DFT results

Within PBEsol, LaPd2Zn in P63/mmc is found to have a wavenumber of the lowest-lying optical phonon at the Brillouin zone centre (negative if imaginary) of 46.66 cm-1.
Within HSE06, YInGa2N4 in I-4 is found to have a computed largest Eg near the Fermi energy of 2.433 eV and a computed gap between the highest occupied and lowest unoccupied levels of 2.433 eV.
Within HSEsol, ordered PbTe₀.₇₅S₀.₂₅ in Pm3̄m is found to have a computed Eg of 0.41 eV.
Experimentally, SiO2 (phase not stated) has an electron affinity of 0.9 eV. The (0001) facet of alpha-quartz SiO₂ (5.4 Å thick film) was studied in PBEsol+D3, where its conduction band minimum below the vacuum level equals 4.71 eV.
A neutral V(O) center (site 1 of 4) in LuScSi₂O₇ in C2 (simulation box of 33 atoms) was studied in PBEsol, where its largest displacement magnitude among host-lattice atoms equals 0.464 angstrom.
Within PBE, a slab model of the (110) surface of CoNiAl₂ (thickness ≈ 10 Å) is found to have a net magnetization of 0.06 μB/atom.
Within r2SCAN+D4, the (112̄0) facet of Si₃C in P3m1 (6.8 Å thick film) is found to have a computed Eg of 0.33 eV.
Within PBEsol, a Si(Ga) center in ordered In₀.₅Ga₀.₅Se in P4/mmm (12.5% Si doping) is found to have a DOS near EF (about ±0.4 eV) of 0.367 states/eV per atom.
Tl₃VSe₄ in I4̄3m was studied in MACE-MPA-0 (machine-learned potential), where its cell volume per atom equals 29.7 A^3/atom.
La4CuNiO8 in Cmmm was studied in PBEsol, where its E_f equals -2.69 eV per atom.
A free-standing 2D crystal of Bi₅SbTe₉ was studied in PET-OMat-S (machine-learned potential), where its E_f equals -0.21 eV per atom.
Measurements on PbS (Fm-3m) find a longitudinal speed of sound of 3460 m/s (NaCl type), a transverse speed of sound of 1.9 km/s (300 K, ultrasonic pulse-echo) and a Debye temperature of 225 K (cubic NaCl, calorimetric, 3-D Debye fit to heat capacity, 50 K to room temperature). Within rSCAN, galena (PbS) in Fm3̄m is found to have a longitudinal acoustic velocity (polycrystalline average) of 3.726 km s⁻¹, a S-wave velocity of the polycrystalline material of 2.098 km s⁻¹ and a Debye temperature derived from elastic moduli of 233.2 K.
Within LDA, the (112̄0) facet of TlGaPAs in R3m (6.2 Å thick film) is found to have a conduction band minimum below the vacuum level of 4.80 eV.
The (112̄0) facet of ordered Hf₀.₅Ti₀.₅Si in R3̄m (7.6 Å thick film) was studied in PET-OMAD-S (machine-learned potential), where its specific surface energy equals 2.10 J m⁻².
ordered Ge₀.₂₅Si₀.₇₅ in P3m1 (at a (0001) biaxial strain of -1.5%) was studied in HSE06, where its computed largest Eg near the Fermi energy equals 0.962 eV and its computed gap between the highest occupied and lowest unoccupied levels equals 0.962 eV.
Within PBE, the (010) surface of TiW4 in Fmmm (9.0 Å film) is found to have a DOS near EF (about ±0.2 eV) of 0.878 states/eV per atom.
The (112̄0) facet of SrCeO₃ in P3m1 (5.7 Å thick film) was studied in PBEsol, where its computed min. direct gap equals 1.913 eV.
A neutral Sn vacancy in K4SnTe4 in P-43m (36-atom cell) was studied in PBEsol, where its average displacement of first-nearest-neighbor atoms away from the defect site equals 0.522 angstrom and its largest displacement magnitude among host-lattice atoms equals 0.652 angstrom.
Within PBEsol0, a vanadium substitutional on hafnium in HfSnO₄ in I4₁/amd (substitution level 1/4) is found to have a computed gap between the highest occupied and lowest unoccupied levels of 3.530 eV, a total magnetization of the cell of 1 μB and a maximum spin magnetic moment on a single atom of 0.835 μB.
A slab model of the (100) surface of TiMoSi₂ (~8 Å thick, indexed on the ordered crystal's axes) was studied in PBE, where its unit-cell parameter a equals 4.854 angstrom, its cell parameter along the b axis equals 6.064 angstrom, its mean NN distance equals 2.449 angstrom and its vertical distance between the top and bottom atoms equals 6.016 angstrom.
Within PBEsol, a free-standing 2D crystal of Sb₃GaSe₂Te₄ in Cm (1 monolayer) (remark: doubtful: it includes the strain energy of another functional's geometry) is found to have an E_f of -0.16 eV per atom.
A Sb(Se) center (next to 2 Nb and 1 W) in NbW₂MoSe₈ in Pmm2 (6.25% Sb doping) was studied in r2SCAN+D3(BJ), where its unit-cell parameter a equals 3.318 angstrom, its cell parameter along the b axis equals 13.22 angstrom, its length of lattice vector c equals 5.773 angstrom, its avg. dopant–NN distance (3 neighbors) equals 2.838 angstrom and its relative change in mean atomic volume equals 1.315 %.
A free-standing 2D crystal of ordered GaTe₀.₅Se₀.₅ in P3m1 (layer count 2) was studied in PBE+D3, where its IP equals 4.94 eV.
Within PBEsol, the (100) facet of RuNiAl₃ in I4mm (9.2 Å thick film) is found to have a work function Φ of 4.14 eV.
Within PBEsol, a P(Se) center (next to 3 Hg and 1 Zn) in HgZn₅Se₂Te₄ in P3m1 (substitution level 1/6) is found to have a unit-cell parameter a of 4.220 angstrom, a length of lattice vector c of 20.92 angstrom, an avg. dopant–NN distance (4 neighbors) of 2.408 angstrom and a relative change in mean atomic volume of -1.009 %.
OsCrSb3As in Pm was studied in PBEsol, where its net magnetization equals 0.33 μB/atom.
Within PBE, the (010) facet of ordered Mg₀.₇₅Cd₀.₂₅O in C2/m (4.6 Å thick film) is found to have a conduction band minimum below the vacuum level of 4.10 eV.
Within RPBE, CsYCdTe₂Se in Cmcm is found to have a harmonic mean of the directional hole effective masses of 0.440 m0.
The (110) surface of Fe3Ni2 in C2/m (3.7 Å film) was studied in PBE (remark: doubtful: it includes the strain energy of another functional's geometry), where its specific surface energy equals 2.81 J m⁻².
When Ag3AsO4 (P-43n) is measured, the band gap is 1.6 eV (powder). Within LDA, Ag3AsO4 in P-43n is found to have a computed Eg of 0.00 eV.
A slab model of the (001) surface of AlCu (~13 Å thick, indexed on the ordered crystal's axes) was studied in PBE+D3(BJ), where its work function Φ equals 4.29 eV.
Within PBEsol, the (111) facet of Rb₂SbCl₆ in Fm3̄m (5.8 Å thick film) is found to have a work function Φ of 5.24 eV.